{"formula": "CsScPd5Te2", "sg": "P4/mmm", "xc": "r²SCAN+rVV10", "volume [Å³/atom]": 22}
{"formula": "ZrOSe", "sg": "P4/nmm, tetragonal", "xc": "r2SCAN meta-GGA", "volume [Å³/atom]": 15}
{"formula": "BaSr4Au2O8", "sg": "I4/mmm", "xc": "r2SCAN meta-GGA", "volume [Å³/atom]": 16}
{"formula": "TiPdSb", "sg": "F-43m, cubic", "xc": "r2SCAN meta-GGA", "volume [Å³/atom]": 20}
{"formula": "FeO", "sg": "C2/c", "xc": "PBE0", "volume [Å³/atom]": 10, "lab value": "FeO (R-3m): volume = 10.05 Å³/atom (10 K, diffraction)"}
{"formula": "NiF3", "sg": "R-3", "xc": "r²SCAN+U", "volume [Å³/atom]": 11}
{"formula": "MgTiPt2", "sg": "Fm-3m, cubic", "xc": "DFT (PBEsol)", "volume [Å³/atom]": 15}
{"formula": "LaNiRh2B2", "sg": "Cmmm, orthorhombic", "xc": "r2SCAN meta-GGA", "volume [Å³/atom]": 13}
{"formula": "ZrP2O6F2", "sg": "P-3m1, trigonal", "xc": "r²SCAN+rVV10", "volume [Å³/atom]": 13}
{"formula": "ZnSnS2", "sg": "P3m1, trigonal", "xc": "r²SCAN+rVV10", "volume [Å³/atom]": 23}
{"formula": "Li3Y(BO3)2", "sg": "P21/c", "xc": "r2SCAN meta-GGA", "volume [Å³/atom]": 10}
{"formula": "Hg5As2Br4", "sg": "I-4, tetragonal", "xc": "r²SCAN+rVV10", "volume [Å³/atom]": 33}